Calculated properties

SevenNet-l3i5 (machine-learned potential) predicts that Rb2RuBr6 (#225) has a Hill shear modulus of 4.70 GPa, an E_VRH of 12.32 GPa, an elastic stiffness coefficient c11 of 15.24 GPa, an elastic stiffness coefficient c12 of 8.65 GPa, an elastic stiffness coefficient c44 of 5.97 GPa and a VRH Poisson's ratio of 0.311.
r²SCAN+SOC gives La3Y3Zn3Mg2Al (#44) a near-Fermi-level density of states (DOS, window half-width ≈ 0.4 eV) of 0.865 states/eV per atom.
r²SCAN+rVV10 predicts that hexagonal perovskite barium nickel trioxide (biaxially strained by -0.75% in the (10-10) plane) has a strain energy E_s of 1.119 meV/atom and a mean in-plane normal stress in the tension-positive convention of -1.863 GPa.
optB86b-vdW predicts that CaIrZn (Imma) has a near-Fermi-level density of states (DOS, window half-width ≈ 0.2 eV) of 0.714 states/eV per atom.
PET-OMAD-S (machine-learned potential) gives In5PAs3Sb (#44) a ΔE_f of -0.2 eV atom⁻¹.
LDA gives dibismuth tetroxide (BiO2) (#15) (+3% [001] uniaxial strain) an average volume per atom of 14 Å3/atom. Measurements on unstrained BiO2 (C2/c) find a volume of 13.98 Å³/atom (diffraction).
HSE gives tetragonal perovskite lead(II) titanate a calculated band gap E_g of 3.1 eV.
HSE predicts that Al4P3Sb (I-42m) has a calculated band gap E_g of 1.7 eV.